Computed values

According to hybrid DFT (HSE06), half-Heusler IrTiSb has a calculated band gap of 1.73 eV. Experimentally, IrTiSb (F-43m) has an optical gap of 2.4 eV (diffuse reflectance).